Q: What does GFN1-xTB (tight binding) give for GeSi$_2$N$_4$ in Cc (+1% (001) biaxial strain)?
A: The volume per atom is 11.0 Å3/atom.

Task: estimate the GGA-PBEsol result for GeSiN2O in Cm (+2% biaxial strain in the (001) plane).
Answer: a-axis length 5.749 angstrom, lattice parameter b 9.293 angstrom, unit cell dimension c 4.963 angstrom, density ρ 3.625 g/cm3, avg. NN distance r$_{NN}$ 1.723 angstrom and shortest N–neighbor distance in the first coordination shell 1.721 angstrom

Task: estimate the GFN1-xTB (tight binding) result for ordered Ge$_{0.625}$Si$_{0.375}$ in P3m1 (+0.5% (0001) biaxial strain).
Answer: theoretical E$_g$ 0.23 eV

Q: What does PET-OMAD-S (machine-learned potential) give for ordered Al$_{0.25}$Ga$_{0.75}$N in P3m1?
A: The lowest zone-centre optic mode frequency (negative when imaginary) is 102.8 1/cm.

Q: What does r²SCAN give for rhombohedral perovskite NbKO$_3$?
A: The E$_f$ is -2.83 eV atom⁻¹.
Experiment gives NbKO3 (orthorhombic perovskite, Amm2) a formation enthalpy of -1336 kJ/mol, or -2.769 eV/atom (powder, 298 K, oxide melt solution calorimetry with thermochemical cycle).

Task: estimate the GGA-PBE result for a free-standing 2D crystal of Bi$_2$Se$_2$Te.
Answer: conduction band minimum below the vacuum level 4.89 eV

Q: What does GGA-PBEsol give for TaPb$_2$LaO$_6$ in Pmm2 (remark: without LO-TO splitting)?
A: The ω$_{max}$(Γ) is 825 1/cm.

Task: estimate the PET-OMat-S (machine-learned potential) result for Zn6S5Se in P3m1 (-0.75% biaxial strain in the (0001) plane).
Answer: strain-induced change in total energy 1.045 meV per atom and ⟨σ$_∥$⟩ (tension positive) -1.091 GPa

Task: estimate the SCAN result for face-centered cubic Rh.
Answer: second-order elastic constant C$_{44}$ 206.0 GPa, Poisson's ratio (Hill) 0.255, longitudinal sound velocity v$_l$ (polycrystalline) 6.447 km/s, shear sound speed (polycrystalline) 3.698 km/s and θ$_D$ from elastic constants 513.9 K
Measurements on Rh (Fm-3m) find a C44 of 184 GPa (single crystal), a Poisson's ratio of 0.27, a longitudinal speed of sound of 6190 m/s, a transverse speed of sound of 3470 m/s and a Debye temperature of 480 K (low-temperature value).

Task: estimate the LDA result for AlGa$_2$P$_2$Sb in P3m1.
Answer: VRH shear modulus G 41.67 GPa, VRH-averaged elastic modulus E 105.3 GPa, second-order elastic constant C$_{11}$ 134.0 GPa, second-order elastic constant C$_{12}$ 49.68 GPa, second-order elastic constant C$_{13}$ 36.39 GPa and second-order elastic constant C$_{33}$ 153.9 GPa

Q: What does SevenNet-l3i5 (machine-learned potential) give for BaPbRu2O6 in P4/mmm?
A: The volume per atom is 13.0 Å3/atom.

Q: What does GGA-PBE give for layered perovskite RuSr$_2$O$_4$ in I4/mmm (-0.8% (001) biaxial strain)?
A: The net spin moment is 0.04 μB per atom.

Q: What does GGA-PBE give for HfSnO$_4$ in Cmmm?
A: The θ$_D$ from elastic constants is 492.6 K.

Q: What does GGA-PBEsol give for Hf2Zr2AuCu in C2/m (-4.5% biaxial strain in the (010) plane)?
A: The N(E) within ~0.2 eV of E$_F$ is 0.632 states/eV per atom, the strain-induced change in total energy is 49.61 meV per atom and the ⟨σ$_∥$⟩ (tension positive) is -9.011 GPa.

Q: What does GGA-PBEsol give for Cs3TaNb2O9 in No. 65?
A: The conduction-band effective mass is 0.39 m_e.

Q: What does rigid-ion Morse (force field) give for ZrSnCa$_2$O$_6$ in Fm$\bar{3}$m (pressure: 20 GPa)?
A: The lowest zone-centre optic mode frequency (negative when imaginary) is -267.4 1/cm.